DFT results

InMn2Hf3 (Cmmm)
functional: DFT-PBEsol
average volume per atom: 17.1 Å³ per atom

BaZn2N2 (P-3m1)
functional: HISS+SOC
calculated bandgap: 2.21 eV

K2PdH6 (Fm-3m)
functional: DFT-PBEsol
remark: without LO-TO splitting
maximum zone-center phonon frequency (no LO-TO splitting): 1954 cm⁻¹

WHfLi2O6 (R-3)
functional: DFT-PBEsol
electron effective mass: 0.66 mₑ

TaYO4 (P2/c), in the unit cell of LaTaO4
functional: r²SCAN+rVV10
calculated bandgap: 4.51 eV
measured: TaYO4 (P2/c): optical gap 5.1 eV (at an unstated temperature, from absorption and luminescence, on a powder)

Ga3Ag (P4/mmm)
functional: hybrid DFT (HSE06)
remark: without LO-TO splitting
maximum zone-center phonon frequency (no LO-TO splitting): 159 cm⁻¹

Zn2Cd2S3Te (R3m), under biaxial strain of -3% in the (0001) plane
functional: HISS+SOC
calculated bandgap: 0.27 eV

ordered MnSe0.125Te0.875 (P3m1)
functional: DFT-PBEsol
remark: not the ground state
E_form: 0.13 eV per atom